r2SCAN+rVV10 gives RbAgYCl5 [C2/c] a volume per atom of 29.7 Å³ per atom.
DFT (r2SCAN) gives PtCuAg2 [R3m] a volume per atom of 15.3 Å³ per atom.
r2SCAN+rVV10 gives ScMnBa2S5 [Cmc2_1] a volume per atom of 24.6 Å³ per atom.
In the lab, Cs2ZrCl6 (Fm-3m) shows a volume of 31.50 Å³/atom (diffraction). r2SCAN+rVV10 gives Cs2ZrCl6 [Fm-3m] a volume per atom of 30.5 Å³ per atom.
DFT (r2SCAN) predicts that Ir12Sr2Si7 [P-6] has a volume per atom of 15.2 Å³ per atom.
r2SCAN+rVV10 predicts that In2ScTmTe4 [P2/m] has a volume per atom of 31.2 Å³ per atom.
DFT (r2SCAN) predicts that Tl2B4O5(OH)4·H2O [P-1] has a volume per atom of 10.8 Å³ per atom.
DFT (r2SCAN) predicts that IrCs5O6 [C2/m] has a volume per atom of 22.0 Å³ per atom.
r2SCAN+rVV10 predicts that NbAgBr6 [R-3] has a volume per atom of 28.0 Å³ per atom.
DFT (r2SCAN) gives CuLi3H4 [Pmn2_1] a volume per atom of 9.0 Å³ per atom.
DFT (r2SCAN) gives Ir2HfMg [Fm-3m] a volume per atom of 16.0 Å³ per atom.
r2SCAN+rVV10 gives Tl3NaRb4Br8 [R-3m] a volume per atom of 36.8 Å³ per atom.
DFT (r2SCAN) predicts that ZrNp3Na3S8 [R-3m] has a volume per atom of 24.8 Å³ per atom.
DFT (r2SCAN) gives V3Mn8Ga [P3m1] a volume per atom of 13.3 Å³ per atom.
r2SCAN+U predicts that Rb3NpF7 [Cm] has a volume per atom of 21.4 Å³ per atom.
r2SCAN+rVV10 predicts that Rb3Ca2Br2Cl5 [I4/mmm] has a volume per atom of 32.5 Å³ per atom.
Experimentally, Ta3As (C2/c) has a volume of 17.00 Å³/atom (diffraction). DFT (r2SCAN) gives Ta3As [I-4] a volume per atom of 17.1 Å³ per atom.
DFT (r2SCAN) predicts that VTi3 [Fm-3m] has a volume per atom of 16.9 Å³ per atom.
DFT (r2SCAN) predicts that MoW2B [Cmcm] has a volume per atom of 13.3 Å³ per atom.
r2SCAN+rVV10 gives NbHg2F6 [P-31m] a volume per atom of 16.1 Å³ per atom.
r2SCAN+rVV10 gives Ba10N5Cl4F [R-3m] a volume per atom of 26.3 Å³ per atom.
r2SCAN+rVV10 gives La4SbSeS2 [P2/m] a volume per atom of 28.3 Å³ per atom.
r2SCAN+rVV10 gives FrVTe2 [C2/c] a volume per atom of 40.6 Å³ per atom.
DFT (r2SCAN) predicts that Ti3Pd2Pt3 [Immm] has a volume per atom of 15.4 Å³ per atom.
DFT (r2SCAN) predicts that Li2HgHF6 [C2/m] has a volume per atom of 10.7 Å³ per atom.
DFT (r2SCAN) gives In3Ni2Ba [Cmcm] a volume per atom of 22.0 Å³ per atom.
DFT (r2SCAN) gives HfAmSrBaO6 [P-1] a volume per atom of 15.2 Å³ per atom.
DFT (r2SCAN) gives Zn4Cu3Ti [P4/mmm] a volume per atom of 13.3 Å³ per atom.
DFT (r2SCAN) gives Ga2Au2CaSr [P-3m1] a volume per atom of 23.2 Å³ per atom.
DFT (r2SCAN) gives ZnCm2(SO4)2(TeO3)2 [P-1] a volume per atom of 14.3 Å³ per atom.
DFT (r2SCAN) predicts that PdMgTe [Pnma] has a volume per atom of 21.4 Å³ per atom.
DFT (r2SCAN) predicts that TaMnFeIr [F-43m] has a volume per atom of 14.2 Å³ per atom.